DFT results

Ta4Nb4C5P3 (Cm) was studied in GGA-PBEsol, where its calculated VBM–CBM gap equals 0.00 eV.
Within GGA-PBEsol, GaInN2 (#26) is found to have a calculated VBM–CBM gap of 0.48 eV. Experimentally, In0.5Ga0.5N (alloy, wurtzite, P63mc) has a band gap of 1.75 eV (film, 295 K, optical absorption).
Ni2GeSi(110) (#25) (4.5 Å slab) was studied in LDA, where its calculated VBM–CBM gap equals 0.00 eV.
Within HSE06@PBE, the (11-20) surface of KMgAs (P63mc) (8.9 Å film) is found to have a calculated VBM–CBM gap of 1.21 eV.
Al2In2PAs3(010) (#8) (8.2 Å slab) was studied in GGA-PBEsol, where its calculated VBM–CBM gap equals 1.13 eV.
Within r2SCAN+rVV10, an isolated sheet of MoCrW2O12 (#8) (number of layers: 1) is found to have a calculated VBM–CBM gap of 1.42 eV.
Within GGA-PBE, Cr (Im-3m) (remark: doubtful) is found to have a calculated VBM–CBM gap of 0.00 eV. Experiment gives it a band gap of 0 eV (bcc, a metal, no gap).
TaGeSi(001) (#5) (6.7 Å slab) was studied in GGA-PBE, where its calculated VBM–CBM gap equals 0.00 eV. Experimentally, bulk TaGeSi (phase not stated) has a band gap of 0 eV (metallic, no gap).